We ran OFR2 on La2Pd2PBiO2 [P4mm] (at 5 GPa) and found that its density of states within about 0.2 eV of the Fermi level is 0.452 states/eV per atom.
We ran hybrid DFT (HSE06) on PdPtF₆ [R-3] (under uniaxial strain of -0.5% in the [0001] direction) (remark: doubtful: it relaxed to a cell whose proportions differ from the given one's by over 8%) and found that its volume is 15 Å³/atom. In the lab, unstrained PdPtF6 (R-3) shows a volume of 13.11 Å³/atom (diffraction).
We ran DFT (r2SCAN) on SiGeC3 [Cm] and found that its calculated band gap is 1.0 eV.
We ran MACE-MPA-0 (machine-learned potential) on Pb4SiGe3 [R3m] and found that its shear modulus (Hill average) is 4.54 GPa, its Young's modulus (Hill average) is 13.02 GPa, its elastic constant C11 is 43.81 GPa, its elastic constant C12 is 26.11 GPa, its elastic constant C13 is 29.18 GPa and its elastic constant C33 is 42.44 GPa.
When HfTa₂Mo [P4/mmm] is calculated with DFT (r2SCAN), the density of states within about 0.2 eV of the Fermi level is 1.174 states/eV per atom, the mean Fermi velocity is 4.156 10⁵ m/s, the Drude plasma energy (mean over directions) is 6.185 eV, the Drude plasma energy (in the basal plane) is 6.701 eV, the Drude plasma energy (along c) is 4.994 eV and the resistivity times mean free path, ρλ (mean over directions) is 6.428 10⁻¹⁶ Ω m².
When B2 MnPd [Pm-3m] is calculated with PBEsol+SOC (remark: not the ground state), the magnetic moment is 2.2 μB/atom.
We ran HISS on KSrRhF₆ [P312] (remark: without LO-TO splitting) and found that its highest zone-center phonon is 552 cm-1.
When GeSnSSe [Cm] is calculated with DFT (PBEsol), the mean distance from the Ge site to its first shell of neighbours is 2.658 Å.
We ran hybrid DFT (HSE06) on Ca₂AuCu₃ [Cm] and found that its density of states within about 0.2 eV of the Fermi level is 0.312 states/eV per atom.
We ran SevenNet-0 (machine-learned potential) on BaSnSb₂O₈ [P-3m1] (remark: without LO-TO splitting) and found that its highest zone-center phonon is 873 cm-1.
We ran r²SCAN+D3(BJ)-ATM on MgHg₃SeTe₃ [R3m] and found that its formation energy is -0.4 eV/atom.
When TiRuAl₂ [F-43m] (+2.4% biaxial strain parallel to (001)) is calculated with DFT (r2SCAN), the calculated band gap is 0.7 eV.